r2SCAN+U+rVV10 gives Na2MnNpCl8 (P2/m) a site moments (Mn) of 4.40 μB and a site moments (Np) of 2.87 μB.
r²SCAN predicts that Co4PdGa5 (P4/mmm) has a bulk modulus of 178 GPa.
HSE06 predicts that C6H4BaN2O5 (P-1) has a calculated least direct gap of 4.45 eV and a calculated band gap with spin-orbit coupling of 4.45 eV.
r²SCAN gives V6RhAl (Pm-3) a nearest neighbours (V–V) of 2.36 Å, a nearest neighbours (V–Rh) of 2.65 Å and a nearest neighbours (V–Al) of 2.66 Å.
r2SCAN shifted to the HSE06 gap gives Rb2EuF6 (P-3m1) a refractive index at long wavelengths of 1.65, an electronic permittivity of 2.71, a refractive index at 589 nm of 1.79, a birefringence at long wavelengths of 0.097, a birefringence at 589 nm of 0.207 and an onset of direct absorption at 1 per μm of 2.18 eV.
r²SCAN gives KVO2(HPO4) (Pbca) a r2SCAN gap without the coupling of 2.57 eV.
r²SCAN predicts that α′-gallium(III) sulfide (Cc) has a bulk modulus of 38 GPa. As measured, Ga2S3 (Cc) has a bulk modulus of 47 GPa (powder, high-pressure X-ray diffraction).
r²SCAN predicts that Ta4Al5 (I4/mmm) has a volume of 16.3 Å³/atom.